DFT results

Cr2Ga3Si (P2) by r2SCAN meta-GGA => maximum atomic magnetic moment μ_max 3.29 μB, saturation magnetisation μ_0M_s 0.03 T, absolute DOS spin polarization at E_F 3 %
PdGaS3 (P2/m) by r²SCAN+rVV10 => net magnetization 0.00 μB per atom
Ge2TcO6 (Pnnm) by HSE06 hybrid DFT => calculated smallest valence-to-conduction band separation at the same k-point 2.90 eV, volumetric mass density 6.36 g/cm^3, energy above the lowest-energy combination of other phases 20 meV atom⁻¹
Hf(CO3)2 (hafnium(IV) carbonate) (Pa-3) by r2SCAN meta-GGA => calculated smallest valence-to-conduction band separation at the same k-point 4.60 eV
rhombohedral silver fulminate (AgCNO) by r²SCAN+rVV10 => modulus of rigidity 7 GPa, E-modulus 19 GPa
MoAl3O6 (Ia-3) by r²SCAN+U => volume 9.7 Å³ per atom
AlMn4Ti3 (Im-3m), double counting: fixed, bands: pbesol, kelvin: 600 by PBEsol+DMFT at 600 K with a fixed double counting, paramagnetic => DMFT gap in the paramagnetic phase 0.0 eV, correlation-induced mass enhancement calculated with DMFT 2.22, DMFT Sommerfeld coefficient C_el/T per formula unit 69.4 mJ/(mol K²), DMFT long-time local moment along one axis in the paramagnetic state, maximum over sites 1.05 μB, largest instantaneous local magnetic moment along one axis from DMFT 2.20 μB
Se2S (C2) by diffusion Monte Carlo on cohesion (with LDA's fixed nodes, against r²SCAN+rVV10) => ΔE_coh (DMC − DFT) -0.25 eV/atom
SnCdAs (P-3m1) by r²SCAN+rVV10 => volumetric mass density 5.85 g/cm^3, energy above the lowest-energy combination of other phases 56 meV atom⁻¹, crystal binding energy relative to isolated atoms 2.69 eV/atom, DOS at E_F 0.09 per eV per atom
Mn4Ni3Cu8Al (P4/mmm) by r2SCAN meta-GGA => incompressibility 146 GPa
GaRuYSb3 (P4/nmm) by r²SCAN+rVV10 => volume 21.9 Å³ per atom
VMnZn3N4 (P1) by r2SCAN meta-GGA => net magnetization 0.00 μB per atom
Al3Mo2Sr3 (Pm) by r2SCAN meta-GGA => formation energy from the elements -0.17 eV/atom
InCr4GeC2 (P63/mmc) by r2SCAN meta-GGA => incompressibility 125 GPa
ScP3N6 (P21), nonmagnetic calculation by r²SCAN+rVV10 => volumetric mass density 3.39 g/cm^3, crystal binding energy relative to isolated atoms 5.33 eV/atom
In2CoNd (Pmma) by r2SCAN meta-GGA => formation energy from the elements -0.36 eV/atom
KTiC2N4 (R-3m) by r2SCAN meta-GGA (remark: the magnetic order is undecided) => maximum atomic magnetic moment μ_max 0.74 μB, saturation magnetisation μ_0M_s 0.11 T, magnetic energy difference ΔE = E_other − E_FM (lowest-energy other order) 0.0 meV per magnetic atom
Ti2AuGa (I4/mmm) by r2SCAN meta-GGA => calculated band gap 0.00 eV
CoCuSe2 (P63mc) by r²SCAN+rVV10 => volumetric mass density 6.85 g/cm^3, crystal binding energy relative to isolated atoms 3.80 eV/atom, DOS at E_F 0.187 per eV per atom
Y2Te2S (Pnma) by r²SCAN+rVV10 => volume 26.8 Å³ per atom
Ni2Ba3P4 (P41212), nonmagnetic calculation by r2SCAN meta-GGA => volume 22.7 Å³ per atom
VTi2O6 (P42/mnm) by HSE06 hybrid DFT => volume 10.1 Å³ per atom
BiAgLi2 (Pnma) by r²SCAN+D4 => volumetric mass density 7.12 g/cm^3, DOS at E_F 0.033 per eV per atom
ordered MoFeGe0.5Si0.5 (Pmc21) by r2SCAN meta-GGA => volume 13.5 Å³ per atom
MnO2 (manganese(IV) oxide) (Pbcn), (111) face by r²SCAN+U => γ_surf 1.55 J m⁻²
Ti2BS (P63/mmc) by DFT (PBEsol) => modulus of rigidity 123 GPa, E-modulus 296 GPa
ZrS3 (zirconium trisulphide) (P21/m) by HSE06 hybrid DFT => calculated band gap 1.98 eV; vs measured: band gap = 1.91 eV
YSi5 (P-4m2) by r2SCAN meta-GGA => volume 19.6 Å³ per atom
Pd5Te3 (R3) by r²SCAN+rVV10 => formation energy from the elements -0.32 eV/atom
GaBS3 (R-3c), (20-25) surface by r2SCAN meta-GGA => γ_surf 0.15 J m⁻²
GaMn8Ti7 (Pm-3m) by DFT (PBEsol) => volumetric mass density 6.85 g/cm^3, energy above the lowest-energy combination of other phases 77 meV atom⁻¹, DOS at E_F 0.88 per eV per atom
Ni2CoV3Si3 (Amm2) by r2SCAN meta-GGA => volume 12.1 Å³ per atom